rhombohedral HfLa2MgO6 (space group R3) by DD-RSH-CAM => calculated smallest direct gap 7.705 eV
tetragonal AlB3N4 (space group P-4m2), +3% uniaxial strain along [110] by GW (G₀W₀@HSE06) => calculated smallest direct gap 5.174 eV
monoclinic MoCs2O2S2 (space group C2/c) by B1WC => calculated smallest direct gap 3.458 eV
Si by rSCAN => calculated smallest direct gap 2.742 eV; vs lab value: smallest direct gap 3.29 eV (single crystal, 300 K, low-field Schottky-barrier electroreflectance)
monoclinic ordered In0.25Ga0.25Al0.5Sb0.5As0.5 (space group Cm) by mTASK => calculated smallest direct gap 1.032 eV
rhombohedral Al4C3 (space group R-3m) by HSE06 => calculated smallest direct gap 2.927 eV
rutile TiO2 (space group P42/mnm), +1.8% shear strain between [110] and [001] by HSE06 => calculated smallest direct gap 3.394 eV; vs lab value: unstrained TiO2 (rutile, P42/mnm): smallest direct gap 3.2 eV
BiTaO4 (space group I41/a) by r²SCAN+rVV10 => calculated smallest direct gap 3.977 eV; vs lab value: BiTaO4 (P-1): band gap 3.06 eV (powder, UV-vis diffuse reflectance)
tetragonal MgCaSF2 (space group P4mm) by HSE06 => calculated smallest direct gap 4.765 eV
hexagonal BaO (space group P63/mmc) by r2SCAN => calculated smallest direct gap 2.530 eV; vs lab value: BaO (NaCl type, Fm-3m): smallest direct gap 3.98 eV (single crystal, 2 K, direct gap at X point)
rhombohedral AuNCO (space group R-3), at 4 GPa by HSE06 => calculated smallest direct gap 2.893 eV
monoclinic NiGe3Se2Te2 (space group Cm), on the lattice of SnGe3Se2Te2 by HISS (remark: doubtful) => calculated smallest direct gap 0.865 eV
cubic AgBa2As (space group Fm-3m) by HSE06 => calculated smallest direct gap 0.871 eV
KRbRuSe2Cl4 (space group I-4m2) by r2SCAN => calculated smallest direct gap 0.581 eV
tetragonal Ag2MgSiS4 (space group I-4) by HISS => calculated smallest direct gap 3.800 eV, hole mass (harmonic mean over directions) 1.031 m_e, shear modulus (Hill average) 19.51 GPa, Young's modulus (Hill average) 53.00 GPa, elastic constant C11 80.73 GPa, elastic constant C12 52.19 GPa
monoclinic AsN (space group Cm) by HLE16 => calculated smallest direct gap 2.198 eV